Calculated properties

Compound & Space group & System & Functional & Remark & Result & experimental value \\
\hline
rutile-structured TiO$_{2}$ with 4 indium substituted for titanium and 2 missing oxygen atoms per 8 formula units & - & lowest arrangement found, stress-free, space group Imma, the ideal rutile cell's axes a ≤ b & r2SCAN+rVV10 & not checked against measurements; the rutile cell is probably only metastable & length of lattice vector a 4.726 Å; cell length b 4.726 Å; lattice parameter c 3.190 Å; V$_{cell}$/Z 35.48 Å³; maximum deviation of the cell angles from 90° 5.1 ° & - \\
wurtzite AlN with Ga on 8.33% of the cation sites and La on 8.33% of the cation sites & - & stress-free, one quasi-random Al40Ga4La4N48 cell & LDA & not checked against measurements & unit-cell dimension a 3.161 Å; lattice constant c 5.065 Å & - \\
ZB Ga$_{0.75}$Sc$_{0.25}$N containing 4.17% lutetium (cation basis) & - & zero stress, one Ga$_{34}$Sc$_{12}$Lu$_{2}$N$_{48}$ special quasirandom structure (SQS) & LDA & not checked against measurements & unit-cell dimension a 4.568 Å & - \\
Y-doped ferroelectric ZrO$_{2}$ (Pca21, 12.5% cation substitution, 3.12% of O sites vacant for charge compensation) with dopants filling adjacent (001) cation planes one after another & - & no external stress, supercell composition Zr$_{28}$Y$_{4}$O$_{62}$ & PBEsol & the polar phase is strongly distorted & unit-cell dimension a 5.218 Å; b-axis length 5.102 Å; lattice constant c 5.129 Å & - \\
rs-ZnO with 41.7 cation% Cd & - & zero stress, one Zn$_{28}$Cd$_{20}$O$_{48}$ special quasirandom structure (SQS) & r2SCAN & not checked against measurements & unit-cell dimension a 4.478 Å & - \\
LaNi$_{2}$Si & R$\bar{3}$m & - & PBEsol & - & length of lattice vector a 3.9712 Å; lattice parameter c 14.8793 Å & a = 4.026, c = 15.066 Å (SrCu2Ga type, rhombohedral, single crystal, 300 K, hexagonal setting, single-crystal XRD) \\
layered hexagonal ZnO with buckling suppressed by constraint & - & -1% biaxial strain relative to the wurtzite phase's (0001) plane & LDA & not checked against measurements & unit-cell dimension a 3.156 Å; lattice constant c 4.890 Å & - \\
180° polarization domain wall on (10$\bar{1}$0) in wurtzite-structure Al$_{0.704}$Sc$_{0.296}$N & - & inversion boundary IDB* with zigzag structure, one sample of random alloy disorder on 216 sites & r2SCAN+rVV10 & - & unit-cell parameter a in the single-domain state 3.245 Å; c-axis lattice constant of the single-domain state 4.992 Å & - \\
polar Pca2₁ phase of Hf$_{0.5}$Zr$_{0.5}$O$_{2}$ with 3.12 cat.% Sr and compensating vacancies on 1.56% of O sites & - & (111)-oriented film at +3% biaxial strain, single Zr$_{16}$Hf$_{15}$SrO$_{63}$ special quasirandom structure & r2SCAN & not checked against measurements & unit-cell dimension a 5.346 Å; b-axis length 5.125 Å; lattice constant c 5.148 Å & - \\
zinc blende ZnO with Li on 8.33% of the cation sites and In on 8.33% of the cation sites & - & stress-free, one quasi-random Zn40Li4In4O48 cell & PBEsol & not checked against measurements & unit-cell dimension a 4.572 Å & - \\
4-formula-unit SrTiO$_{3}$ perovskite supercell with 1 Ba substituted for Sr & - & (001) film at +1% biaxial strain, space group Pmm2, pseudocubic axes a ≤ b & r2SCAN+rVV10 & not checked against measurements; for one orientation of the dopants & length of lattice vector a 3.963 Å; cell length b 3.963 Å; lattice parameter c 3.892 Å; V$_{cell}$/Z 61.14 Å³; avg. ∠M–X–M (X = anion linking MX₆ octahedra) 173.7 ° & - \\
(100)-oriented TiO$_{2}$/HfO$_{2}$ superlattice in the rutile structure & - & cation planes per layer: 5/1, stress: 0, space group: P2, axes: ideal rutile & r2SCAN+rVV10 & not checked against measurements; the rutile cell can't hold a distortion that may lower it & length of lattice vector a 4.623 Å; cell length b 4.616 Å; lattice parameter c 3.006 Å; V$_{cell}$/Z 32.07 Å³; maximum deviation of the cell angles from 90° 0.1 ° & - \\
layered hexagonal GaN doped with 8.33 cat% Y, held flat & - & wz (0001) in-plane lattice, ε$_{∥}$ = 0%, 1 SQS, Ga$_{44}$Y$_{4}$N$_{48}$ & LDA & not checked against measurements & unit-cell dimension a 3.206 Å; lattice constant c 5.056 Å & - \\
wurtzite GaN alloyed with Be and Sn at 4.17% and 4.17% of the cation sites, respectively & - & zero stress, one Ga$_{44}$Be$_{2}$Sn$_{2}$N$_{48}$ special quasirandom structure (SQS) & HSE06 & not checked against measurements & unit-cell dimension a 3.183 Å; lattice constant c 5.173 Å & - \\
SrAu$_{2}$In$_{2}$ & Pnma & lattice parameters b < a < c & r2SCAN & - & length of lattice vector a 8.617 Å; b-axis length 4.645 Å; lattice parameter c 12.390 Å & a = 8.532, b = 4.6, c = 12.282 Å (273 K, diffraction, on the paper's own axes) \\
rutile TiO2 & - & (100) film at +3% biaxial strain, space group Pnn2, the ideal rutile cell's axes & LDA & not checked against measurements & length of lattice vector a 4.395 Å; cell length b 4.688 Å; lattice parameter c 3.007 Å; V$_{cell}$/Z 30.97 Å³ & - \\
wurtzite ZnO alloyed with Li and Al at 4.17% and 4.17% of the cation sites, respectively & - & zero stress, one Zn$_{44}$Li$_{2}$Al$_{2}$O$_{48}$ special quasirandom structure (SQS) & r2SCAN+rVV10 & not checked against measurements & unit-cell dimension a 3.214 Å; lattice constant c 5.173 Å & - \\
layered hexagonal AlN doped with 16.7 cat% In, held flat & - & wz (0001) in-plane lattice, ε$_{∥}$ = +1%, 1 SQS, Al$_{40}$In$_{8}$N$_{48}$ & r2SCAN & not checked against measurements & unit-cell dimension a 3.209 Å; lattice constant c 4.605 Å & - \\
rs-Al$_{0.67}$Sc$_{0.33}$N with 8.33 cation% Y & - & zero stress, one Al$_{28}$Sc$_{16}$Y$_{4}$N$_{48}$ special quasirandom structure (SQS) & r2SCAN & not checked against measurements & unit-cell dimension a 4.308 Å & - \\
O-doped zinc-blende GaN with 6.25% anion substitution and compensating cation vacancies on 2.08% of cation sites & - & no external stress, supercell composition Ga$_{47}$N$_{45}$O$_{3}$ & r2SCAN+rVV10 & not checked against measurements & unit-cell dimension a 4.487 Å & - \\
Pca21-phase Hf$_{0.5}$Zr$_{0.5}$O$_{2}$ doped with 6.25% La and 3.12% Ce (cation-site basis) and containing 1.56% compensating O vacancies (O-site basis) & - & zero stress, one Zr$_{15}$Hf$_{14}$La$_{2}$CeO$_{63}$ special quasirandom structure (SQS) & r2SCAN & not checked against measurements & unit-cell dimension a 5.301 Å; b-axis length 5.092 Å; lattice constant c 5.146 Å & - \\
Ti$_{6}$O & P$\bar{3}$1m & - & r2SCAN & - & length of lattice vector a 5.103 Å; lattice parameter c 4.729 Å & a = 5.13, c = 4.74 Å (diffraction) \\
anatase cell of 8 TiO$_{2}$ units in which aluminum replaces 4 of the titanium atoms and 2 oxygen atoms are missing & - & minimum-energy configuration among those examined, symmetry P1, at zero applied stress, ideal anatase axes ordered a ≤ b & PBEsol & not checked against measurements; the anatase cell is probably only metastable; the anatase cell is partly reconstructed & length of lattice vector a 3.382 Å; cell length b 3.706 Å; lattice parameter c 10.265 Å; V$_{cell}$/Z 30.83 Å³; maximum deviation of the cell angles from 90° 16.5 ° & - \\
cation-codoped polar orthorhombic Hf$_{0.5}$Zr$_{0.5}$O$_{2}$ containing La (12.5% of cation sites) and Ta (12.5% of cation sites) & - & zero stress, one Hf$_{12}$Zr$_{12}$La$_{4}$Ta$_{4}$O$_{64}$ special quasirandom structure (SQS) & LDA & not checked against measurements; the polar phase is strongly distorted & unit-cell dimension a 5.236 Å; b-axis length 5.062 Å; lattice constant c 5.094 Å & - \\
layered hexagonal (held flat) GaN with Lu on 8.33% of the cation sites & - & clamped to the wurtzite phase's (0001) plane at +2% biaxial strain, one quasi-random Ga44Lu4N48 cell & r2SCAN+rVV10 & not checked against measurements & unit-cell dimension a 3.286 Å; lattice constant c 4.856 Å & - \\
w-AlN:Y with Y at 33.3% of cation sites & - & (0001)-oriented film at -2% biaxial strain, single Al$_{32}$Y$_{16}$N$_{48}$ special quasirandom structure & LDA & not checked against measurements & unit-cell dimension a 3.258 Å; lattice constant c 5.227 Å & - \\
anatase TiO2 with 1 Be for Ti and 2 interstitial H in 16 formula units & - & lowest arrangement found, stress-free, space group P1, the ideal anatase cell's axes a ≤ b & PBEsol & not checked against measurements & length of lattice vector a 3.763 Å; cell length b 3.780 Å; lattice parameter c 9.568 Å; V$_{cell}$/Z 34.03 Å³; maximum deviation of the cell angles from 90° 0.5 ° & - \\
wurtzite AlN with La on 16.7% of the cation sites & - & stress-free, one quasi-random Al40La8N48 cell & PBEsol & not checked against measurements & unit-cell dimension a 3.251 Å; lattice constant c 5.186 Å & - \\
perovskite BaZrO3 with 1 Ca for Ba in 8 formula units & - & stress-free, space group Pm, pseudocubic axes a ≤ b ≤ c & PBEsol & not checked against measurements & length of lattice vector a 4.155 Å; cell length b 4.162 Å; lattice parameter c 4.180 Å; V$_{cell}$/Z 72.30 Å³; avg. ∠M–X–M (X = anion linking MX₆ octahedra) 168.0 °; maximum deviation of the cell angles from 90° 0.1 ° & - \\
ZrCuGa & P6$_{3}$/mmc & - & RPBE & the lattice has imaginary phonons at 295 K in one or more functionals & length of lattice vector a 4.2883 Å; lattice parameter c 6.4793 Å & - \\
wurtzite-structure Ga$_{0.75}$Sc$_{0.25}$N with 12.5% anion-site occupancy by oxygen and 4.17% charge-compensating metal-site vacancies & - & zero stress, one Ga$_{34}$Sc$_{12}$N$_{42}$O$_{6}$ special quasirandom structure (SQS) & HSE06 & not checked against measurements & unit-cell dimension a 3.288 Å; lattice constant c 5.175 Å & - \\
wurtzite AlN with Zn on 8.33% of the cation sites and Ti on 8.33% of the cation sites & - & (0001) film at +2% biaxial strain, one quasi-random Al40Zn4Ti4N48 cell & r2SCAN+rVV10 & not checked against measurements & unit-cell dimension a 3.200 Å; lattice constant c 4.914 Å & - \\